DFT results

Compound  Space group  Method  Volume [Å³ per atom]  measured
LaH3  Fm-3m  r2SCAN meta-GGA  10.9  -
KAu₅  P6/mmm, #191  r²SCAN+rVV10  21.0  volume 20.75 Å³/atom (diffraction)
LiGaSi₂N₄  Pmn2₁, #31  r²SCAN+rVV10  9.8  -
Rb2Au3GeAs  R3m  r²SCAN+rVV10  28.9  -
CdGeP₂ (cadmium germanium phosphide)  Pna2₁, #33  r2SCAN meta-GGA  22.5  CdGeP2 (I-42d): volume 22.15 Å³/atom (diffraction)
Pt₂Tl  P6/mmm, #191  DFT (PBEsol)  20.4  -
Li₂PdCd  Fm3̄m, #225  r2SCAN meta-GGA  14.9  -
K₃BaMgSi  P3̄m1, #164  r2SCAN meta-GGA  55.4  -
ordered Rb₀.₅Na₀.₅NbO₃  Pm, #6  r2SCAN meta-GGA  13.1  -
NaHoIn₆  Fm3̄m, #225  r2SCAN meta-GGA  24.7  -
NaScO2  Fd-3m  r²SCAN+rVV10  11.4  NaScO2 (R-3m): volume 11.77 Å³/atom (diffraction)
LiGaF₄  P2/c, #13  r2SCAN meta-GGA  10.3  -
YTe (yttrium monotelluride)  P6₃/mmc, #194  r2SCAN meta-GGA  29.7  YTe (Fm-3m): volume 28.57 Å³/atom (diffraction)
YIrSi  F4̄3m, #216  r2SCAN meta-GGA  20.6  -
Y2Mo3Sn4  Immm  r2SCAN meta-GGA  22.8  -
Li₂TbO₂  I4/mmm, #139  r2SCAN meta-GGA  9.7  -